At the DFT-PBEsol level, CaBe2Ge2-type LaIr₂Si₂ (uniaxially strained by +1% along [001]) shows a lattice parameter a of 4.161 angstrom, a c-axis lattice parameter of 10.02 angstrom, a ρ of 11.10 g/cm³, a mean distance to the closest neighbouring atom of 2.586 angstrom, a distance from lanthanum to the closest atom in its first coordination shell of 3.167 angstrom and a longest La–X distance (X = first-shell neighbor) of 3.301 angstrom. When unstrained LaIr2Si2 (P4/nmm) is measured, a = 4.187, c = 9.938 Å (powder XRD).

According to DFT (r2SCAN), intermetallic AgInSn₂ (P-6m2, hexagonal) (uniaxially strained by -1% along [11-20]) has a lattice parameter a of 4.484 angstrom, a c-axis lattice parameter of 12.08 angstrom, a ρ of 7.332 g/cm³, a mean distance to the closest neighbouring atom of 2.902 angstrom, a distance from indium to the closest atom in its first coordination shell of 2.970 angstrom and a longest In–X distance (X = first-shell neighbor) of 3.338 angstrom.

At the hybrid DFT (HSE06) level, barium lead titanium oxide (BaPbTi₂O₆) (Pmm2, orthorhombic) (biaxially strained by -0.8% in the (010) plane) shows a calculated Eg (direct) of 3.386 eV.

At the DFT-PBE level, cubic CsPbCl₃ (biaxially strained by +0.8% in the (001) plane) shows a strain energy of 0.647 meV/atom and a mean biaxial stress (tension positive) of 0.419 GPa.

At the optB88-vdW level, TaReS₃Te (P3m1, trigonal) shows a DOS within ~0.2 eV of EF of 0.639 states/eV per atom.

At the rev-vdW-DF2 level, ordered Sn₀.₅Ge₀.₅Se (Pmc2₁, orthorhombic) (+1% biaxial (001) strain at constant perpendicular cell length) shows a calculated energy gap of 0.69 eV.

At the DFT-PBE level, intermetallic SrScCu₁₀ (P6/mmm, hexagonal) (P = 16 GPa) shows a DOS within ~0.4 eV of EF of 0.472 states/eV per atom.

At the PBE+D3(BJ) level, ordered InSe₀.₅S₀.₅ (P-3m1, trigonal) (biaxially strained by -3% in the (0001) plane) shows an out-of-plane strain ε⊥ for the (0001) orientation of 1.919 %.

At the GW (G0W0@PBEsol) level, layered LiCoO2 (R-3m) shows a calculated Eg (direct) of 1.863 eV.

At the DFT-PBEsol level, ruthenium lead selenide (Ru₃Pb₂Se₂) (R-3m, rhombohedral) shows a DOS within ~0.2 eV of EF of 0.984 states/eV per atom, a spin polarization near the Fermi level of -26.34 % and a maximum local spin moment of 0.338 μ_B.

According to DFT-PBE, zirconium silicide (ZrSi₂) (Fddd, orthorhombic) has a ρ of 4.899 g/cm³, a mean distance to the closest neighbouring atom of 2.662 angstrom, a lattice parameter a of 5.115 angstrom, a cell length b of 8.697 angstrom, a c-axis lattice parameter of 8.985 angstrom and a Zr-site bond length averaged over the 14 nearest neighbours of 2.995 angstrom. Experimentally, ZrSi2 (phase not stated) has a density of 4.88 g/cm³ (orthorhombic).

At the DFT (r2SCAN) level, tungsten molybdenum tantalum sulfide (WMoTa₂S₈) (P3m1, trigonal) (P = 1 GPa) (remark: doubtful) shows a DOS within ~0.4 eV of EF of 0.312 states/eV per atom.

At the DFT-PBE level, Si₂N₂O (Cmc2₁, orthorhombic) (ε = +2% along [100], all other strain components zero) shows a hole eff. mass (directional harmonic avg.) of 1.998 m_0, a strain energy of 4.557 meV/atom and a uniaxial stress σ (positive in tension) of 6.297 GPa.

According to SevenNet-l3i5+D3(BJ) (machine-learned potential), ScAlO3 (R3c) (-2.4% uniaxial strain along [0001]) has an atomic volume of 9.7 A^3/atom. Experimentally, unstrained ScAlO3 (Pnma) has a volume of 9.30 Å³/atom (293 K, diffraction).

According to PBE+D3(BJ), NbMoReWS8 (Pmm2) has a DOS within ~0.4 eV of EF of 0.357 states/eV per atom.

At the DFT (LDA) level, zinc indium sulfide (Zn₃In₂S₆) (P3m1, trigonal) shows a ΔHf of -0.83 eV/atom.